[Boltzmann equation in the hybrid HSE06] AgAsO₂ (space group C2): phonon ⟨Γ/ω⟩ at 300 K (HSE06, BTE) = 12.69 %
[the Boltzmann equation for a metal (r²SCAN, scaled by Ziman's formula, with PBEsol's spin-orbit correction)] C₃Ta₂Ti (space group Immm): resistivity due to phonon scattering at 77 K, calculated with Ziman's formula = 1.87 uOhm cm
[DFT-r2SCAN] CuGaNb (space group Amm2): electrical resistivity of a square nanowire 8 nm wide at 300 K (r2SCAN, with any SOC correction) = 60.8 uOhm cm, electron Drude lifetime τD at T = 300 K from r2SCAN, with spin–orbit correction if any = 19.0 fs, r2SCAN Ziman electron-phonon resistivity at 77 K, SOC-corrected where applicable = 4.41 uOhm cm, plasma frequency ωp (r²SCAN, with any spin-orbit correction) = 2.78 eV, relative increase in electron-phonon resistivity with temperature at 300 K in r²SCAN (spin-orbit correction included, if any) = 0.370 % per K, ratio of the largest to the smallest principal resistivity = 1.06
[DFT-HSE06] InS₆Sc₃ (space group C2): calculated minimum vertical gap between the valence and conduction bands = 2.39 eV
[DFT-r2SCAN] Ir₇Lu (space group Fm3̄m): heat of formation = -0.3 eV/atom
[DFT-r2SCAN] rutile tin(IV) oxide: rigidity modulus = 99 GPa, Young modulus = 255 GPa [experiment: shear modulus = 101.7 GPa, Young's modulus = 263 GPa (298 K)]
[DFT-r2SCAN] Co₄Ga₁₁Zn (space group P2/m): atomic volume = 15 Å³ per atom
[DFT-HSE06] disilver tungstate (space group Pnnm): net spin moment = 0.0 μB per atom
[DFT-r2SCAN] C₃FeO₃S (space group P1̄), (101) surface, NM calculation: surface formation energy = 0.0 J/m²
[DFT-r2SCAN] Mg2GeO4 (space group Pnma) (remark: without LO-TO splitting): highest-frequency Γ mode without LO–TO splitting = 802 cm^-1 [experiment: Mg2GeO4 (Fd-3m): highest zone-centre phonon = 777 cm⁻¹ (powder, Raman)]
[DFT-HSE06] BaO₃ (space group Aea2): calculated minimum vertical gap between the valence and conduction bands = 4.45 eV, calculated Eg (with SOC) = 4.45 eV
[DFT-r2SCAN] NbSn (space group P2₁3): net spin moment = 0.0 μB per atom